| Formula | Symmetry | Case | Theory | Remark | Result | experimental value |
|---|---|---|---|---|---|---|
| Ge2N2O | Cmc21 | +1.2% biaxial strain in the (100) plane | DFT (PBE) | - | E_strained − E_unstrained 2.092 meV per atom; average of the two in-plane principal stresses (tension taken as positive) 2.257 GPa | - |
| Cu3S2Se | P-6m2 | +1.2% uniaxial strain along [0001] | DFT (PBEsol) | doubtful | uniaxial stress σ (positive in tension) 1.723 GPa | - |
| AlBNP | P-6m2 | +2% biaxial strain in the (0001) plane | PBE+D3(BJ) | - | calculated band gap 0.15 eV | - |
| rutile SnO2 | P42/mnm | - | DFT (r2SCAN) | doubtful | average nearest-neighbor distance ⟨d_NN⟩ 2.059 angstrom; average distance from the Sn site to its 6 nearest neighbors 2.064 angstrom | - |
| Sc3YAlN5 | R3m | - | DFT (PBE) | without LO-TO splitting | highest Γ-point phonon frequency 653 1/cm | - |
| Al2AsP | R3m | - | GW (G0W0 from PBE) | - | calculated band gap 2.03 eV | - |
| monoclinic In3Na5O4 | C2/m, monoclinic | - | SevenNet-0 (machine-learned potential) | - | formation energy per atom -0.97 eV atom⁻¹ | - |
| orthorhombic InGa2Sb3 | Imm2, orthorhombic | +1% biaxial strain in the (001) plane | DFT (PBEsol) | - | maximum distance from Sb to its first-shell neighbors 2.829 angstrom; ε_zz (z normal to the (001) plane) -1.034 % | - |
| MoCoAl10 | R-3 | - | MACE-MPA-0 (machine-learned potential) | - | lowest ω_opt(Γ) (< 0 if imaginary) 76.00 1/cm | - |
| rhombohedral LaYAl2O6 | R32, rhombohedral | +1.6% biaxial strain in the (0001) plane | HSE06@PBE | - | calculated minimum direct energy gap 6.776 eV | - |
| tetragonal ordered NaTa0.5Nb0.5O3 | P4mm, tetragonal | - | DFT (r2SCAN) | doubtful | hole eff. mass (directional harmonic avg.) 1.596 m0 | - |
| AgCuCl2 | R-3m | at 8 GPa | DFT (PBE) | - | atomic volume 17.1 Å³ per atom | - |
| orthorhombic Y2Co2Al2O9 | Pbam, orthorhombic | - | DFT (r2SCAN) | - | maximum local spin moment 2.860 μ_B | - |
| tetragonal SrPd2As2 | I4/mmm, tetragonal | at 8 GPa | DFT (r2SCAN) | without LO-TO splitting | highest Γ-point phonon frequency 252 1/cm | - |
| orthorhombic GaAl2Sb2As | Imm2, orthorhombic | - | PW91 | - | atomic volume 27.9 Å³ per atom | - |
| Mg2Zn3O5 | R-3m | at 3 GPa | DFT (PBE) | - | conduction-band effective mass 0.26 m0 | - |
| monoclinic Fe2Co2Pd3Ni | P2/m, monoclinic | +1.6% biaxial strain in the (001) plane | WC | - | density of states within about 0.2 eV of the Fermi energy 0.950 states/eV per atom; DOS spin polarization near E_F -69.27 %; maximum local spin moment 2.997 μ_B | - |
| Al2AsSb | R3m | -1.6% biaxial strain in the (0001) plane | PET-OMat-S+D3(BJ) (machine-learned potential) | - | lowest ω_opt(Γ) (< 0 if imaginary) 54.07 1/cm | - |
| rocksalt zirconium(IV) carbide | Fm-3m, cubic | - | r2SCAN+rVV10 | - | formation energy per atom -1.08 eV atom⁻¹ | formation enthalpy -196.6 kJ/mol (B1, 298 K) |
| In4Ga3AlN8 | Pm | - | AM05 | - | calculated band gap 0.52 eV | - |
| orthorhombic TlMnZrF7 | Cmcm, orthorhombic | - | PBE+U | - | formation energy per atom -3.40 eV atom⁻¹ | - |
| wurtzite ZnS | P63mc | -2.4% uniaxial strain along [11-20] | DFT (PBE) | - | hole eff. mass (directional harmonic avg.) 0.450 m0 | unstrained ZnS (P63mc): hole mass 0.49 m_e (in the basal plane, top) |
| hexagonal NbSiC2 | P63mc, hexagonal | - | PET-OMat-S (machine-learned potential) | - | isotropic shear modulus μ (Hill approximation) 82.73 GPa; Hill Young's modulus E_H 216.1 GPa; C11 323.5 GPa; C12 113.0 GPa; C13 109.2 GPa; C33 361.9 GPa | - |
| aurous chloride (AuCl) | - | 2D slab | hybrid DFT (HSE06) | - | electron affinity 3.10 eV | - |
| orthorhombic SbB3N4 | Imm2, orthorhombic | at 3 GPa | rVV10 | - | a 2.639 angstrom; b 12.20 angstrom; lattice parameter c 6.194 angstrom; crystallographic density D_x 3.501 g/cm^3; average nearest-neighbor distance ⟨d_NN⟩ 1.482 angstrom | - |
| tetragonal zirconium(IV) oxide (ZrO2) | P42/nmc, tetragonal | - | revPBE | - | atomic volume 11.8 Å³ per atom | volume 11.13 Å³/atom (diffraction) |
| tetragonal ordered HfGe0.5Si0.5O4 | I-4, tetragonal | - | DFT (PBEsol) | - | crystallographic density D_x 8.184 g/cm^3; average nearest-neighbor distance ⟨d_NN⟩ 1.786 angstrom; a 4.779 angstrom; lattice parameter c 10.41 angstrom; average distance from the Hf site to its 8 nearest neighbors 2.178 angstrom | - |
| trigonal In2GaSb2As | P3m1, trigonal | - | PBE+D3(BJ) | - | atomic volume 31.2 Å³ per atom | - |
| rhombohedral KLaTe2 | R-3m, rhombohedral | - | DFT (PBEsol) | - | formation energy per atom -1.45 eV atom⁻¹ | - |
| sarcopside-type Ni3P2O8 | P21/c, monoclinic | at 6 GPa | hybrid DFT (HSE06) | - | maximum local spin moment 1.744 μ_B | - |
| B4 magnesium monoxide | - | +2.25% biaxial strain in the (0001) plane, other dimensions held | DFT (PBE) | - | ε(0) 6.6 | unstrained MgO (cubic, Fm-3m): static permittivity 10 |
| tetragonal Ir5Sn7 | I4mm, tetragonal | - | WC | doubtful | density of states within about 0.4 eV of the Fermi energy 0.367 states/eV per atom | - |